According to MS1, CaRuO4 [I41/a] (remark: not the ground state; doubtful: it includes the strain energy of another functional's geometry) has an E_f of -1.71 eV per atom.
At the GGA-PBEsol level, Ta₂FeCo₂ [Immm] (on the lattice of Zr2FeCo2) shows a mean nearest-neighbour distance of 2.463 angstrom and an average distance from the Ta site to its 15 nearest neighbors of 2.956 angstrom.
According to Tersoff (force field), SiO₂ (silica) [P2₁2₁2₁] (-0.5% biaxial strain in the (001) plane) has a strain-induced change in total energy of 0.154 meV/atom and an avg. in-plane stress (+ = tension) of -0.332 GPa.
At the LDA level, Hf₇In [Cmmm] (at 3 GPa) shows an average DOS within approximately ±0.2 eV of the Fermi level of 1.115 states/eV per atom.
At the r²SCAN level, Hf₃V [Cmcm] shows an average DOS within approximately ±0.2 eV of the Fermi level of 1.166 states/eV per atom.
As measured, MgTi2O5 (Cmcm) has a formation enthalpy of -2509 kJ/mol, or -3.251 eV/atom (298 K, NIST-JANAF thermochemical tables). At the LDA level, karrooite (magnesium dititanate) (remark: doubtful: it includes the strain energy of another functional's geometry) shows an E_f of -3.46 eV per atom.
According to r²SCAN, Ba5BiPO2 [Cm] has a strong-absorption onset (α = 10 μm⁻¹) of 2.014 eV, a reflectivity R(λ = 589 nm) of 34.72 %, a RI at 589 nm of 3.735, an optical constant k at λ = 589 nm of 0.682, a RI at 193 nm of 1.328 and an optical constant k at λ = 193 nm of 1.263.
Measurements on unstrained Ni3Fe (phase not stated) find a Debye temperature of 400 K (calorimetric, approximate value, specific heat). At the GGA-PBEsol level, Ni3Fe [I4/mmm] (on the lattice of Ni3Sn) shows a polycrystalline longitudinal elastic wave velocity vl of 4.726 km s⁻¹, a polycrystalline shear wave velocity of 2.780 km s⁻¹ and a θD^el of 395.9 K.
In experiments on C6H3I3 (P212121) at ambient pressure, the volume is 18.62 Å³/atom (161 K, diffraction). According to r2SCAN+D3(BJ), C₆H₃I₃ [P2₁2₁2₁] (at 6 GPa) has a cell volume per atom of 14.4 Å³/atom.
According to LDA, Ti₄Al₃ [P6/mmm] has an average DOS within approximately ±0.2 eV of the Fermi level of 0.604 states/eV per atom.
According to MACE-MPA-0 (machine-learned potential), LiNi₅ [Cmmm] has a Voigt–Reuss–Hill shear modulus of 65.88 GPa, an E_VRH of 171.6 GPa, an energy relative to the P6̄2m phase of 1.78 meV/atom, an isotropic Poisson ratio (VRH) of 0.302, a polycrystalline longitudinal elastic wave velocity vl of 5.546 km s⁻¹ and a polycrystalline shear wave velocity of 2.954 km s⁻¹.
According to r²SCAN, W₂Rh₂CoAl₅ [P1] (P1 order) has an average DOS within approximately ±0.4 eV of the Fermi level of 0.414 states/eV per atom and an energy difference ΔE with respect to the C2/m ordered configuration of -0.960 meV/atom.
At the PET-OMat-S (machine-learned potential) level, Cr₈Ni [I4/mmm] shows a softest optical mode frequency at q = 0 (negative if unstable) of 104.3 cm⁻¹.
According to SevenNet-l3i5 (machine-learned potential), In5Ga3As8 [Pmm2] (Pmm2 order with 38% unlike pairs) has a Voigt–Reuss–Hill shear modulus of 23.96 GPa, an E_VRH of 62.23 GPa, an isotropic Poisson ratio (VRH) of 0.298, a Vickers hardness predicted by an empirical model of 3.619 GPa, a polycrystalline longitudinal elastic wave velocity vl of 3.990 km s⁻¹ and a polycrystalline shear wave velocity of 2.139 km s⁻¹.
According to GGA-PBEsol, Gd₂CN₂O₂ [P3̄m1] (-0.75% biaxial strain in the (0001) plane) has a magnetic moment of 2.00 μB per atom.
According to GGA-PBEsol, RaAgSF [P4/nmm] (+1.5% uniaxial strain along [001]) has a cell volume per atom of 21.5 Å³/atom.
At the r2SCAN+rVV10 level, Zr₃PdNiCuAl₃ [P6̄] (-0.75% biaxial strain in the (11-20) plane) shows a cell volume per atom of 16.4 Å³/atom.
At the GGA-PBEsol level, a sheet of Bi2O2ClBr (-1% biaxial strain in its plane) (remark: doubtful) shows an ionisation energy of 7.22 eV.
At the rVV10 level, C₈H₁₂Se₄ [P1̄] shows a Voigt–Reuss–Hill shear modulus of 3.45 GPa, an E_VRH of 9.42 GPa and an isotropic Poisson ratio (VRH) of 0.367.
At the HSE06+D3 level, TiPt₂S₂Se₄ [Cm] (+1.5% shear strain between [100] and [010]) shows a calculated Eg of 1.05 eV.
According to r²SCAN, LiZn₂GaS₄ [I4̄2m] has an E_f of -1.09 eV per atom.
According to r²SCAN, U₂AsN₂ [P3̄m1] has an E_f of -1.57 eV per atom.
According to LDA, K₂PbCd₂Te₄ [C2/m] (+2% uniaxial strain along [100], other dimensions held) has a calculated minimum direct band gap of 1.183 eV.
According to HSE, CrMnAs₂ [Pmn2₁] (+1% biaxial strain in the (100) plane, other dimensions held) (remark: doubtful: it relaxed to a cell whose proportions differ from the given one's by over 8%) has an average DOS within approximately ±0.2 eV of the Fermi level of 0.252 states/eV per atom, a spin polarization P close to the Fermi level of 90.24 %, a max. atomic spin moment ms of 4.183 μB, a strain-induced change in total energy of 2.277 meV/atom and an avg. in-plane stress (+ = tension) of 1.989 GPa.